HSE06 gives tetragonal zircon BiVO$_4$ (I4$_1$/amd) a total (electronic + ionic) dielectric constant of 89.0. Measurements on BiVO4 (C2/c) find a static permittivity of 68 (polycrystal, microwave measurement at 5 GHz).

HSE06 predicts that ScInTe$_3$ (R3m) has a calculated band gap of 1.22 eV.

r²SCAN predicts that Fe$_3$Se$_8$ (R$\bar{3}$) has a B$_0$ of 50 GPa.

r2SCAN+rVV10 predicts that MgHg2Cd2Te5 (R3m) has a B$_0$ of 42 GPa.

anisotropic Eliashberg theory in r2SCAN gives NbPt6Ga (Fm-3m) a r2SCAN superconducting critical temperature from the anisotropic Eliashberg equations of 0.0 K.

Eliashberg theory (on r2SCAN's linear response, with PBEsol's spin-orbit correction) predicts that PdBi (P6$_3$/mmc) has a product λ⟨ω²⟩ of EPC constant and mean square phonon frequency in r2SCAN, with any SOC correction of 42 meV² and an ω$_{log}$ of 8.1 meV.

r²SCAN gives Ca3YZn4 (P4/mmm) a degree of cancellation of the positive thermal expansivity contribution by negative-γ phonon modes at T = 300 K (r2SCAN meta-GGA) of 0.00 %, a fully quasi-harmonic mean linear thermal expansivity at T = 300 K computed with r2SCAN of 19.1 10⁻⁶/K and a Young's modulus × (r2SCAN average linear CTE at 300 K)² of 22.0 J/(m³ K²).

r²SCAN gives chalcopyrite MgGeAs$_2$ a density ρ of 4.16 g/cc, an E$_{compound}$ − E$_{competing}$ phases of 8 meV atom⁻¹ and a cohesive energy E$_c$ of 3.19 eV per atom.